DD-RSH-CAM with spin-orbit coupling predicts that orthorhombic zinc silicon nitride has a calculated energy band gap of 5.6 eV.
HSE gives ScNaGe₂O₆ (#15) a calculated energy band gap of 5.6 eV.
HSE gives SiSb (#12) a calculated energy band gap of 1.0 eV.
HSE gives Sr2ZnGe2OS6 (P-421m) a calculated energy band gap of 3.6 eV. In experiments on it, the band gap is 3.3 eV (tetragonal).
r²SCAN predicts that LaC (#139) has a calculated energy band gap of 0.0 eV.
HSE predicts that Sc₂GeTe₄ (#166) has a calculated energy band gap of 1.3 eV.
r2SCAN+rVV10 gives β-gallium nitride a calculated energy band gap of 2.2 eV. As measured, it has a band gap of 3.3 eV (cubic).
HSE predicts that stillwellite-(Ce) (CeSiBO₅) has a calculated energy band gap of 4.7 eV.
DD-r2SCANH with spin-orbit coupling predicts that lanarkite-type dilead molybdate has a calculated energy band gap of 4.5 eV. Experiment gives Pb2MoO5 (C2/m) a band gap of 4.25 eV (single crystal, optical absorption edge).
DD-RSH-CAM with spin-orbit coupling predicts that BeZn₄S₅ (#119) has a calculated energy band gap of 4.4 eV.
HSE gives tetragonal ZrOS (P4/nmm) a calculated energy band gap of 1.6 eV.
r²SCAN gives Ho4SeS2 (R-3m) (remark: 4f levels left out) a calculated energy band gap of 0.0 eV.
HSE predicts that TiMgTm₂O₆ (#14) (remark: 4f levels left out) has a calculated energy band gap of 5.0 eV.
r2SCANh gives AgTbTe₂ (#113) (remark: 4f levels left out) a calculated energy band gap of 1.6 eV.
HSE gives CdCu₂SiSe₄ (#121) a calculated energy band gap of 1.5 eV.
r2SCAN+rVV10 gives CoRa₂O₃ (#71) a calculated energy band gap of 1.0 eV.